Calculated properties

AlAs (under uniaxial strain of +1.5% in the [111] direction) was studied in GGA-PBEsol, where its cell volume per atom equals 23.1 Å^3/atom. As measured, unstrained AlAs (F-43m) has a volume of 22.67 Å³/atom (diffraction).

Within LDA, CdSn₃Mg₂O₆ in No. 99 is found to have an electron effective mass of 0.61 mₑ.